Simulation summary

| Compound | Symmetry | Case | Method | Theoretical band gap [eV] | measured |
|---|---|---|---|---|---|
| CH5NSe2 | Pc | at 4 GPa | rVV10 | 0.48 | - |
| Sc6PtSe2 | P-62m | - | r²SCAN+SOC | 0.00 | - |
| Cs2InBiI6 | R3 | - | LC-ωPBE | 6.40 | - |
| full-Heusler Co2MnGe | - | biaxially strained by -1.5% in the (001) plane | DFT-PBEsol | 0.00 | unstrained Co2MnGe (L21 Heusler, Fm-3m): band gap = 0 eV (metallic, no gap) |
| Rb3SF | Pm-3m | - | GW (G0W0 from r²SCAN) | 4.07 | - |
| Al3CoTi4 | Cm, #8 | biaxially strained by -1% in the (001) plane | DFT (r2SCAN) | 0.00 | - |
| TiMg2O4 | I4/mmm, #139 | - | DFT (r2SCAN) | 2.01 | - |
| Zn6IrEuBa | P3m1, #156 | - | HISS | 0.00 | - |
| Al2Pd5U | I4/mmm, #139 | biaxially strained by +1.5% in the (110) plane | DFT-PBEsol | 0.00 | - |
| Sn2Cu4Sr | I4/mcm, #140 | - | hybrid DFT (HSE06) | 0.00 | - |
| Sn2HfSSe5 | P3m1, #156 | +1.5% strain along [1-100], no Poisson relaxation | rev-vdW-DF2 | 0.44 | - |
| PtCoLaSi2 | P4/nmm, #129 | - | BLYP | 0.00 | - |
| Sn3TiSSe7 | P3m1, #156 | biaxially strained by -0.75% in the (0001) plane | HSE06+D3 | 0.68 | - |
| ZnCaAsI | R-3m, #166 | +3.6% [1-100]/[0001] shear strain | r²SCAN+D3(BJ) | 1.06 | - |
| TlLaS2 | R-3m, #166 | cell parameters taken from LaTlSe2 | DFT (r2SCAN) | 2.45 | - |
| Ag2GeSSe2 | Cmc2_1, #36 | biaxially strained by -2.4% in the (001) plane | DFT (r2SCAN) | 0.32 | - |